* Mg2ZnO3 (I4/mmm): DFT (r2SCAN) cell parameter a 2.989 Å, cell parameter along the c axis 12.66 Å, crystallographic density Dx 4.756 g/cc, ⟨dNN⟩ 2.101 Å, minimum distance from Mg to its nearest neighbors 2.098 Å, distance from Mg to its farthest first-shell neighbor 2.114 Å
* FrPtCl5F (Cm, No. 8): PET-MAD-S 1.6 (machine-learned potential) (remark: doubtful) highest Γ-point phonon frequency of the simulation cell 514.4 cm-1
* omega-phase Ti, uniaxial strain ε = +0.75% along [0001]: MEAM (force field) cell volume per atom 17.8 Å^3/atom [expt.: unstrained Ti (P63/mmc): volume = 17.66 Å³/atom (diffraction)]
* Ca2AuO2Cl (R-3m, No. 166): DFT (PBEsol) formation energy from the elements -2.20 eV/atom
* Zr2Hf2CoIrSi4 (C222, No. 21), lattice parameters set to Zr2Ta2CoIrSi4 values: PBEsol+DMFT highest long-lived on-site d-electron moment in the paramagnetic (PM) phase 0.441 μ_B, max. instantaneous d moment 1.466 μ_B, quasiparticle mass enhancement 1/Z 1.240
* ScRhPt2 (P4/mmm, No. 123): DFT (PBEsol) θD^el 378.0 K
* Tl3SO4F (P-43m, No. 215): DFT (r2SCAN) formation energy from the elements -1.49 eV/atom
* BaMgAs2 (P-6m2, No. 187): OFR2 calculated band-gap energy 0.00 eV
* InGaAl2N3Sb (Pm, No. 6), lattice parameters set to InGaAl2N3As values: OFR2 DOS within ~0.2 eV of EF 0.200 states/eV per atom
* CdHgZn2S4 (Cm, No. 8): HLE16 average electron effective mass 0.25 m_0
* Rh3Cd2Sb (P-3m1), on the lattice of Rh3Zn2Sb: HSE12s+SOC calculated band-gap energy 0.00 eV
* RhPtZnGa (Pmmm): hybrid DFT (HSE06) θD^el 339.0 K
* Cu2PbGe3As6 (P1, No. 1): MACE-MPA-0 (machine-learned potential) formation energy from the elements 0.01 eV/atom
* SrSnSe2 (Cm): vdW-DF cell volume per atom 32.2 Å^3/atom
* GaAl6As5Sb2 (R3m, No. 160): DFT (PBEsol) cell volume per atom 24.5 Å^3/atom
* MgZnS2 (Pna21): hybrid DFT (HSE06) calculated band-gap energy 4.04 eV